Computed values

Calculations on Cd$_{4}$Hg$_{2}$SSe$_{5}$ in P3m1 (under uniaxial strain of +0.5% in the [0001] direction) with r2SCAN meta-GGA yield a lattice constant a of 4.319 Å, a lattice constant c of 21.28 Å, a density of 6.172 g/cm³, a mean distance to the nearest neighbour of 2.636 Å, a shortest distance from Hg to its first shell of neighbours of 2.612 Å and a longest distance from Hg to its first shell of neighbours of 2.690 Å.
Calculations on h-BN (biaxially strained by +3% in the (0001) plane) with rev-vdW-DF2 yield a lattice constant a of 2.588 Å, a lattice constant c of 6.598 Å, a density of 2.154 g/cm³, a mean distance to the nearest neighbour of 1.494 Å, a shortest distance from B to its first shell of neighbours of 1.494 Å and a longest distance from B to its first shell of neighbours of 1.494 Å. As measured, unstrained BN (hexagonal, P63/mmc) has a = 2.5, c = 6.66 Å (298 K) and a density of 2.3 g/cm³ (theoretical full density).
Calculations on Ca$_{2}$CoCrO$_{5}$ in Cc with PBE+U yield a lattice constant a of 15.58 Å, a lattice constant b of 5.639 Å, a lattice constant c of 5.463 Å and a β of the conventional cell of 110.5 °.
With DFT (PBEsol), we obtain for Zr$_{3}$Ga$_{2}$ in P4/mbm a lattice constant a of 7.266 Å, a lattice constant c of 3.667 Å, a density of 7.087 g/cm³, a mean distance to the nearest neighbour of 2.689 Å, a shortest distance from Zr to its first shell of neighbours of 2.757 Å and a longest distance from Zr to its first shell of neighbours of 3.245 Å. Experiment gives it a = 7.349, c = 3.692 Å (diffraction).
With rev-vdW-DF2, we obtain for LiAuTaCl$_{6}$ in R3 a lattice constant a of 6.422 Å, a lattice constant c of 17.42 Å, a density of 4.784 g/cm³ and a mean distance to the nearest neighbour of 2.428 Å.
With DFT (PBE), we obtain for V$_{2}$H in C2/m a lattice constant a of 4.436 Å, a lattice constant b of 2.953 Å, a lattice constant c of 4.452 Å, a density of 5.905 g/cm³, a mean distance to the nearest neighbour of 1.793 Å and a β of the conventional cell of 97.17 °. Experimentally, it has a = 4.457, b = 3.002, c = 4.476 Å (powder, 300 K, on the paper's own axes).
With DFT (PBE), we obtain for ZrAgZnC$_{2}$ in I$\bar{4}$m2 (biaxially strained by -1.6% in the (001) plane) a lattice constant a of 3.992 Å, a lattice constant c of 11.77 Å, a density of 5.109 g/cm³, a mean distance to the nearest neighbour of 2.122 Å, a shortest distance from C to its first shell of neighbours of 2.090 Å and a longest distance from C to its first shell of neighbours of 2.170 Å.
With DFT (PBEsol), we obtain for TaNi3Cu3Ga in Pmmm (-2.4% uniaxial strain along [100]) a lattice constant a of 3.589 Å, a lattice constant b of 3.849 Å, a lattice constant c of 6.938 Å, a density of 10.69 g/cm³, a mean distance to the nearest neighbour of 2.483 Å and a shortest distance from Ga to its first shell of neighbours of 2.474 Å.